[GGA-PBEsol] rubidium oxide (RbO) (Immm, No. 71), (1 0 0) face, 4.2 Å film: VBM depth below vacuum = 1.88 eV
[rSCAN] Sn₂Ge₆S₃Se₅ (Pm, No. 6), two-dimensional structure, 2 layers (remark: doubtful: the reference from which the result counts may be unsound): electron affinity = 3.77 eV
[GGA-PBE] BiSbTe₃ (Immm, No. 71): DOS within ~0.2 eV of EF = 0.691 states/eV per atom
[GGA-PBEsol] FeSi-type ruthenium monosilicide (0 0 1) (P2₁3, No. 198), 4.7 Å film: mean nearest-neighbour (NN) spacing = 2.381 Å, extent of the slab's atomic coordinates along the surface normal = 3.010 Å, minimum nearest-neighbour distance = 2.377 Å
[MEAM (force field)] B19 TiPt (Pmma, No. 51): average volume per atom = 15.8 A^3/atom; vs lab value: TiPt (Pm-3m): volume = 16.26 Å³/atom (diffraction)
[PW91] indium gallium nitride (InGaN₂) (R3m, No. 160) (remark: doubtful: it includes the strain energy of another functional's geometry): E_form = -0.26 eV per atom
[DFT-LDA] Bi₂Sb₂Se₃Te₃, two-dimensional structure (remark: doubtful): electron affinity = 4.80 eV
[r2SCAN meta-GGA] zirconium carbosulfide MAX phase, Cl-on-S substitution, 1 in 8: DOS within ~0.4 eV of EF = 0.251 states/eV per atom
[DFT-LDA] NbSF2 (P4/mmm), Ta substituting for Nb, 25% Ta: DOS within ~0.4 eV of EF = 0.455 states/eV per atom
[HSE03] scandium gallium aluminum nitride (ScGaAlN₃) (P3m1, No. 156), (11-20) face, 8.1 Å film: theoretical smallest direct gap = 2.683 eV
[GGA-PBE] intermetallic Ru₂RhNiAl₄ (R-3m, No. 166), neutral Al-on-Ru antisite, 32-atom cell: DOS within ~0.4 eV of EF = 0.306 states/eV per atom
[revPBE] HfO2 (Pca21), (100) surface, 5.3 Å film: theoretical energy gap = 4.21 eV; vs lab value: HfO2 (phase not stated): band gap = 5.6 eV (approximate, gate dielectric)
[optB86b-vdW] body-centered cubic molybdenum (1 1 0), 20.1 Å film (remark: doubtful: it includes the strain energy of another functional's geometry): surface formation energy = 3.24 J m-2; vs lab value: Mo (bcc, Im-3m): mean surface energy = 2.2 J/m²
[GGA-PBE] HfZrO4 (Cmmm), Sc substituting for Hf, 1 in 4: unit-cell edge length a = 6.923 Å, lattice parameter b = 6.919 Å, unit-cell edge length c = 3.253 Å, average distance from the dopant site to its 6 nearest neighbors = 2.134 Å, volume change per atom = 0.231 %
[HSE03] β-thorium tetrachloride (1 1 0), 11.9 Å film: theoretical smallest direct gap = 5.113 eV
[GGA-PBEsol] MgCuAl4O8 (F-43m), neutral O vacancy (next to 3 Al and 1 Mg), 28-atom cell, from the pure elements: defect formation enthalpy ΔHf = 5.59 eV
[GGA-PBEsol] MgZnSSe (I212121): average volume per atom = 22.5 A^3/atom
[LAK] PtZnO2 (P4/nmm) (remark: doubtful): electron band mass = 0.26 m_0
[PBE0@PBE] BiSbS₃ (R3m, No. 160), two-dimensional structure, 1 layer (remark: doubtful): VBM depth below vacuum = 6.73 eV
[GGA-PBEsol] La2Mg7Cd (C222): average volume per atom = 26.3 A^3/atom
[GGA-PBE] WGeSi (I4mm), (110) surface, 4.6 Å film (remark: doubtful: it includes the strain energy of another functional's geometry): surface formation energy = 1.84 J m-2
[HSE06@PBE] BaSrNF (11-20) (R3m, No. 160), 3.8 Å film: electron affinity = 1.34 eV
[PET-OMat-S (machine-learned potential)] In4Sb3As (P-43m): transverse elastic wave velocity in the polycrystal = 1.867 km s⁻¹, ΘD (elastic) = 189.9 K
[PBE+D3(BJ)] monoclinic gallium telluride, two-dimensional structure, 1 layer: hole effective mass mh* harmonically averaged over directions = 0.334 m_0
[HSE06 hybrid DFT] stishovite (SiO2) (P42/mnm), (001) surface, 9.4 Å film: VBM depth below vacuum = 7.86 eV; vs lab value: SiO2 (amorphous): ionisation energy = 9.4 eV
[GGA-PBEsol] Ni₆SiSe₂ (I4mm, No. 107): average volume per atom = 12.6 A^3/atom
[Stillinger-Weber (force field)] ZnS (Imm2): average volume per atom = 19.8 A^3/atom; vs lab value: ZnS (16-layer polytype, P63mc): volume = 19.78 Å³/atom (diffraction)
[revPBE] wurtzite cadmium sulfide (11-20) (P6₃mc, No. 186), 6.3 Å film: electron affinity = 3.94 eV; vs lab value: CdS (P63mc): electron affinity = 4.5 eV
[GGA-PBE] Al₂CS (11-20) (R3m, No. 160), 6.9 Å film: surface formation energy = 1.17 J m-2
[PBE+D3(BJ)] NiClBr (R3m), sheet, 2 layers: highest spin moment of any atom = 1.442 μ_B
[PBE+D3(BJ)] VPtSSe₃ (Pm, No. 6), two-dimensional structure, 1 layer: E_form = -0.39 eV per atom
[PBE+D3] barium gold oxide (BaAu₂O₄) (I4₁/a, No. 88): average volume per atom = 16.0 A^3/atom; vs lab value: volume = 15.14 Å³/atom (diffraction)